Computed values

Compound	Symmetry	Case	Functional	Remark	Computed band gap Eg [eV]	expt.
monoclinic TaVS5 (tantalum vanadium sulfide)	Pm, No. 6	-	RPBE	-	0.00	-
orthorhombic NbW3Se8 (niobium tungsten selenide)	Pmm2, No. 25	-3% strain applied along the [100] axis	GFN1-xTB (tight binding)	-	0.00	-
rhombohedral Ga4P2AsSb	R3m, No. 160	-	hybrid DFT (HSE06)	-	0.20	-
H2NiO2	P-3m1	-	B3LYP	-	4.58	band gap = 3.5 eV (powder, UV-Vis diffuse reflectance edge)
orthorhombic CsNbO3 (cesium niobium oxide)	Amm2, No. 38	-	GW (G0W0 from PBEsol)	-	5.85	-
hexagonal SnZnSSe	P-6m2, No. 187	under an applied pressure of 1 GPa	HSE06@PBE	-	1.55	-
trigonal intermetallic CoAgAl	P3m1, No. 156	+2.4% equibiaxial strain in (0001), other strain components zero	DFT-PBE	-	0.00	-
orthorhombic PHF2	P212121, No. 19	-2.25% equibiaxial strain in (001), other strain components zero	HSE06@PBE	-	4.00	-
Zn5S3Te2	I-4m2	-	DFT (r2SCAN)	-	1.47	-
trigonal B2NP	P3m1, No. 156	+0.5% strain applied along the [1-100] axis	BLYP	-	1.07	-
Ga2Te3	-	sheet, on the lattice of In2Te3	PBE+D4	-	0.00	-
Pb4TiRuTa2O12	I4/mmm	-	PBE+U	-	0.00	-
wurtzite SnC	-	-	GW (G0W0 from PBEsol)	-	1.30	-
tetragonal HfZrSi2O8	I-4m2, No. 119	+2% strain applied along the [001] axis	AM05	-	4.42	-
tetragonal GeSiO4	P-421m, No. 113	+2.4% equibiaxial strain in (001), other strain components zero	HSE06@PBE	-	4.43	-
tetragonal intermetallic CrCoCuGa	P4mm, No. 99	under an applied pressure of 12 GPa	DFT (r2SCAN)	-	0.00	-
hexagonal WS2 (tungsten sulfide)	P63/mmc, No. 194	+1.5% (0001) biaxial strain	GLLB-SC	-	1.32	WS2 (layered van der Waals crystal, P63/mmc): band gap = 1.4 eV (300 K, ionic liquid-gated ambipolar transistor transfer curves)
anti-Ruddlesden–Popper Ca4As2O	I4/mmm, No. 139	-	HSE06@PBE	-	2.09	-
monoclinic HfSiO4	Pc, No. 7	-	DFT-PBE	-	4.15	HfSiO4 (amorphous): band gap = 6.0 eV
half-Heusler TiPtSn	-	-	PBE0	-	2.00	-
tetragonal Si3Ge	P-4m2, No. 115	-	GW (G0W0 from PBE)	-	0.88	-
monoclinic Ag2H2OSe	Pm, No. 6	-	r²SCAN+D4	doubtful: so small a gap may close between the k-points	0.06	-
Na2H2OS	Pm	-	HSE06@PBE	-	3.98	-
double perovskite Sr2MgWO6	I4/m, No. 87	-2% (001) biaxial strain	revPBE+SOC	-	3.10	unstrained Sr2MgWO6 (I4/m): optical gap = 3.6 eV (at room temperature, from the onset of optical absorption)